Benchmark for Cr3S4-type Co3Se4

Volume: calculated: r2SCAN+rVV10 16.57 Å³/atom; PET-OMat-S (machine-learned potential) 16.14 Å³/atom; HSE06 17.57 Å³/atom; rev-vdW-DF2 15.89 Å³/atom; PBE 16.14 Å³/atom; MACE-MPA-0 (machine-learned potential) 16.37 Å³/atom; PBEsol 15.29 Å³/atom; r2SCAN 16.88 Å³/atom; SevenNet-0 (machine-learned potential) 16.28 Å³/atom; LDA 14.86 Å³/atom; HISS 17.64 Å³/atom | expt.: 16.29 Å³/atom (diffraction); 16.40 Å³/atom (diffraction)